First-principles data

- BiTe₂Tl, thin film exposing the (112̄0) face, roughly 11 Å in thickness, outermost Bi sites occupied by Sc: r²SCAN+rVV10 calculated min. direct gap 0.930 eV
- (010)-oriented AlB₂GaN₄ surface (Cm), 4.2 Å thick layer: PBE0@PBE calculated min. direct gap 3.519 eV
- ordered WS₁.₅Se₀.₅ (Pm), two-dimensional (2D) nanosheet, layer number N = 1: HSE06@PBE calculated min. direct gap 2.295 eV
- milotaite (PdSbSe), (001) face, 6.3 Å thick layer: PBEsol (remark: doubtful: the gap is so narrow that the bands may be crossed or inverted) calculated min. direct gap 0.189 eV
- ordered In₀.₅Ga₀.₅S (R3m), two-dimensional (2D) nanosheet, 3 monolayers: HSE06@PBE calculated min. direct gap 1.948 eV
- AsBiF₂N₂ (C2/c), two-dimensional (2D) nanosheet, 2 monolayers: HSE06@PBE calculated min. direct gap 3.285 eV
- (112̄0)-oriented Al₂NP surface (R3m), 3.5 Å thick layer: HSE06 calculated min. direct gap 3.722 eV
- (100)-oriented ordered GaP₀.₅As₀.₅ surface (C2/m), 13.1 Å thick layer: HSE06@PBE calculated min. direct gap 0.703 eV [expt.: GaP0.5As0.5 (alloy, F-43m): smallest direct gap = 2.04 eV (polycrystal, 1e+17 carriers per cm³, 300 K, electroreflectance)]
- GeSc2SeTe3 (Imm2), (100) surface, 14.3 Å film: PW91 calculated min. direct gap 0.537 eV
- (110)-oriented chalcopyrite-type GeP₂Zn surface, 7.8 Å thick layer: HSE03 calculated min. direct gap 1.603 eV [expt.: bulk GeP2Zn (chalcopyrite, I-42d): smallest direct gap = 2.37 eV (298 K)]
- (100)-oriented anatase HfO₂ surface, 7.9 Å thick layer: PBE0@PBE calculated min. direct gap 7.183 eV [expt.: bulk HfO2 (monoclinic, P21/c): smallest direct gap = 5.61 eV (powder, 300 K, diffuse reflectance)]
- WMoO4 (Cm), sheet, 1 layer: HSEsol calculated min. direct gap 2.534 eV